Simulation summary

formula; symmetry; case; observed; method; calculated minimum direct energy gap [eV]
RbH2PO4; I-42d; -; -; r2SCAN0; 8.46
tetragonal Zn3As2; P4_2/nmc, no. 137; based on the r2SCAN crystal structure; Zn3As2 (I41/acd): band gap = 1.0 eV; G₀W₀@HSE06; 0.80
Pb7O4(BO3)Br3; C2/c; -; -; optB86b-vdW; 1.83
tetragonal BaCuTeF; P4/nmm, no. 129; -; band gap = 2.3 eV; r2SCAN+rVV10, corrected for spin-orbit coupling; 1.01
NaCl-type SrSe; -; at the r2SCAN+rVV10 geometry; smallest direct gap = 4.47 eV (NaCl type, single crystal, 2 K, direct gap at X point); hybrid DFT (HSE06); 3.71
alpha-quartz GeO2; P3121; -; band gap = 6.6 eV (hexagonal, quartz type); hybrid DFT (HSE06); 5.57
RbSn2Br5; I4/mcm; on the r2SCAN+rVV10 structure; band gap = 3.08 eV (powder, diffuse reflectance); G₀W₀@r2SCAN; 4.19
Ba2EuSbO6; Fm-3m; -; -; r2SCAN+D3; 0.53